First-principles data

## NbVO4 (space group Cmmm), under biaxial strain of +2% in the (010) plane
PBE+rVV10L results
D(E) averaged from about 0.2 eV below to about 0.2 eV above EF: 0.569 states/eV per atom
DOS spin polarization near EF: 84.77 %
highest spin magnetic moment among all atomic sites: 1.548 Bohr magnetons

## Rb4GeS4 (space group P-43m), -4.5% biaxial strain in the (001) plane
PBEsol results
volume: 29.5 Å3/atom

## AlBN2 (space group P-3m1)
LDA results
remark: doubtful: it includes the strain energy of another functional's geometry
ΔHf: -0.87 eV per atom

## zinc-blende HfC (space group F-43m)
LDA results
bulk elastic modulus: 173 GPa
experiment: HfC (B1 NaCl, Fm-3m): bulk modulus 242 GPa (298 K)

## W3TaS4Se4 (space group P3m1), +1.6% biaxial strain in the (0001) plane
GFN1-xTB (tight binding) results
calculated VBM–CBM gap: 0.00 eV

## AlBNAs (space group P3m1)
LDA results
lowest optical phonon frequency at Γ (imaginary shown as negative): -31.75 1/cm

## gold
PBEsol results
volume: 17.3 Å3/atom
experiment: volume 16.88 Å³/atom (293 K, diffraction)

## SnMgHgSe2S2 (space group C2)
PBEsol results
ΔHf: -0.55 eV per atom

## CsP4F13 (space group I-4)
PBEsol results
crystal density: 2.592 g/cm3
average distance from each atom to its closest neighbor: 1.738 angstrom
average distance from the P site to its 3 nearest neighbors: 1.609 angstrom

## Al5Cu2IrRu (space group Pmm2)
PBEsol results
a-axis length: 4.146 angstrom
cell parameter along the b axis: 4.235 angstrom
unit-cell edge length c: 8.272 angstrom
crystal density: 6.348 g/cm3
average distance from each atom to its closest neighbor: 2.463 angstrom

## Ge2SiN4 (space group Cc), at p = 4 GPa
PET-MAD-S 1.6 (machine-learned potential) results
volume: 10.5 Å3/atom

## Bi2La (space group Cmmm), fixed LaSn2 cell
PBE+D3(BJ) results
calculated VBM–CBM gap: 0.00 eV

## ScNiSb (space group F-43m), on the lattice of LuNiSb
PBEsol results
bulk elastic modulus: 83 GPa

## TiGeSi (space group F222)
PBEsol results
D(E) averaged from about 0.2 eV below to about 0.2 eV above EF: 0.375 states/eV per atom

## Ni2Pt3Fe (space group Pmmm), under biaxial strain of +0.5% in the (001) plane
PBE results
maximum first-shell Ni–neighbour separation r_max: 2.731 angstrom
out-of-plane strain ε⊥ for the (001) orientation: -0.378 %

## B2 rubidium fluoride
r2SCAN results
volume: 19.3 Å3/atom
experiment: RbF (Fm-3m): volume 22.43 Å³/atom (diffraction)